Simulation summary

With PET-OMAD-S (machine-learned potential), we obtain for Rb₂LaBiTeS₃ (Pm, #6) a shear modulus (Hill average) of 16.60 GPa, a Young's modulus (Hill average) of 42.07 GPa, a highest zone-centre vibration of the computed cell of 216.0 cm⁻¹, an energy of mixing from Rb2LaBiTe4 and Rb2LaBiS4 in the P2/m structure of 4.108 meV/atom, a Poisson's ratio (Hill average) of 0.267 and a longitudinal speed of sound in a polycrystal of 3.262 km/s.

With LDA, we obtain for In5As3SO2 (Pmm2) an energy of formation of -0.54 eV per atom.

Calculations on Y₂Sc₂InN₅ (Immm, #71) with PET-OMAD-S (machine-learned potential) (remark: without LO-TO splitting) yield a top optical phonon of 610 cm⁻¹.

Calculations on Hf₂TiAg (P4/mmm, #123) with HSE06 yield a density of states within about 0.2 eV of the Fermi level of 0.532 states/eV per atom and a mean Fermi velocity of 2.966 10⁵ m/s.

With LDA, we obtain for ZrTiZn (P4/nmm, #129) a density of states within about 0.2 eV of the Fermi level of 1.174 states/eV per atom.

Calculations on Hg6SeSTe4 (C2) with PET-MAD-S 1.6 (machine-learned potential) yield a shear modulus (Hill average) of 8.80 GPa, a Young's modulus (Hill average) of 21.73 GPa, a highest zone-centre vibration of the computed cell of 317.4 cm⁻¹, an energy of mixing from Hg3SeTe2 and Hg3STe2 in the C2 structure of 0.465 meV/atom, a Poisson's ratio (Hill average) of 0.235 and a longitudinal speed of sound in a polycrystal of 1.776 km/s.

Calculations on Zn4InGaO7 (P63/mmc) (+1% uniaxial strain along [1-100]) with RS-DDH yield a calculated band gap of 3.39 eV. Experimentally, Zn4InGaO7 (amorphous) has an optical gap of 2.85 eV (298 K, nominal target composition, film Zn content differs, Tauc plot).

Calculations on LaScGa₂ (P4/mmm, #123) (-0.5% uniaxial strain parallel to [001]) with PBEsol yield a density of states within about 0.2 eV of the Fermi level of 0.596 states/eV per atom, a mean Fermi velocity of 3.737 10⁵ m/s, an energy relative to the unstrained cell of 0.163 meV/atom and a uniaxial stress, positive in tension of -0.432 GPa.

With r2SCAN, we obtain for LuMgNO (P4/mmm, #123) ((110) biaxial strain, ε = +1%) an energy relative to the unstrained cell of 2.850 meV/atom and a mean in-plane stress, positive in tension of 3.747 GPa.

Calculations on barium metaplumbate (R3m, #160) with HISS yield a volume of 15.2 Å³ per atom. In experiments on BaPbO3 (C2/m), the volume is 15.47 Å³/atom (diffraction).

Calculations on Al₅N₃PAs (Imm2, #44) with vdW-DF-cx (remark: doubtful: it includes the strain energy of another functional's geometry) yield an energy of formation of -0.94 eV per atom.

With r2SCAN, we obtain for Na2SeI4 (I4/mmm) a lowest optical phonon at the zone centre (negative if imaginary) of -44.74 cm⁻¹, a mean electronic relative permittivity of 4.778 and a long-wavelength refractive index (mean over directions) of 2.186.

Calculations on hexagonal zirconium monoxide (+1.8% shear, axes [0001] and [11̄00]) with PET-OMat-S (machine-learned potential) yield a lowest optical phonon at the zone centre (negative if imaginary) of 188.9 cm⁻¹.

With vdW-DF-cx, we obtain for ferroelectric LiTaO3 (R3c) (+4.5% biaxial strain in the (0001) plane) a volume of 11.3 Å³ per atom. As measured, unstrained LiTaO3 (R3c) has a volume of 10.56 Å³/atom (diffraction).

With optB86b-vdW, we obtain for PtPdSi (P4/nmm, #129) an energy of formation of -0.57 eV per atom.

With r2SCAN, we obtain for VNi₅ (P6̄2m, #189) a volume of 10.7 Å³ per atom.

With WC, we obtain for hexagonal diamond Sn (P63/mmc) (-1.5% biaxial strain in the (0001) plane, other dimensions held) (remark: without LO-TO splitting) a top optical phonon of 200 cm⁻¹. Experiment gives Sn (β-Sn, I41/amd) a highest zone-centre phonon of 126.6 cm⁻¹ (Γ5 mode, zero-pressure value of fit to pressure data, Raman spectroscopy).

With PET-OMat-S+D3(BJ) (machine-learned potential), we obtain for ordered Cd₀.₄Zn₀.₆S₀.₂Se₀.₈ (R3m, #160) ((112̄0) biaxial strain, ε = -3%) an energy relative to the unstrained cell of 13.43 meV/atom and a mean in-plane stress, positive in tension of -2.896 GPa.

With r2SCAN, we obtain for half-Heusler NbIrSn an energy of formation of -0.67 eV per atom.

With LDA, we obtain for MgCd5S2Te4 (P3m1) (at 1.5 GPa) a volume of 28.5 Å³ per atom.

Calculations on Ba₄N₂HBr (R3̄m, #166) ((0001) biaxial strain, ε = -1.5%) with PBEsol (remark: doubtful) yield a static permittivity of 74.8.

With r2SCAN, we obtain for Zr₂MoCN (C2, #5) a density of 7.429 g/cm³, a mean distance to the nearest neighbour of 2.175 Å, a lattice constant a of 9.575 Å, a lattice constant b of 5.561 Å, a lattice constant c of 6.131 Å and a β of the conventional cell of 123.5 °.

With r2SCAN, we obtain for InAg4Sn (C2/m) (remark: without LO-TO splitting) a top optical phonon of 146 cm⁻¹.

Calculations on Tl₃NbSe₄ (I4̄3m, #217) with TPSSh yield a calculated smallest direct gap of 2.630 eV.

Calculations on Ti₃O₄ (I4/mmm, #139) with r2SCAN yield a lattice constant a of 4.124 Å, a lattice constant c of 8.158 Å, a density of 4.968 g/cm³ and a mean distance to the nearest neighbour of 2.049 Å.

With HSE06, we obtain for Cs₂KAl₃Bi₃H₃ (R3, #146) an energy of formation of -0.33 eV per atom.

With PBEsol, we obtain for Ir₂CuGa (Fm3̄m, #225) (remark: without LO-TO splitting) a top optical phonon of 230 cm⁻¹.

Calculations on FeCo2Ir6 (P-31m) with SevenNet-l3i5 (machine-learned potential) (remark: not the ground state) yield a volume of 13.5 Å³ per atom.

With LDA, we obtain for GaAl2P3 (P3m1) (at 0.5 GPa) a volume of 20.0 Å³ per atom.

With LDA, we obtain for MgTe (R3m) (at 1 GPa) a calculated smallest direct gap of 2.524 eV. Measurements on MgTe (F-43m) at ambient pressure find a band gap of 3.6 eV.

Calculations on RbKBr2 (Fm-3m) with r2SCAN yield a lowest optical phonon at the zone centre (negative if imaginary) of 81.88 cm⁻¹, a mean electronic relative permittivity of 2.730, a long-wavelength refractive index (mean over directions) of 1.652 and a birefringence (extraordinary less ordinary index) of 0.000.

Calculations on CsBrF2 (P63/mmc) with r2SCAN yield a mean electronic relative permittivity of 2.124, a long-wavelength refractive index (mean over directions) of 1.457 and a birefringence (extraordinary less ordinary index) of 0.178.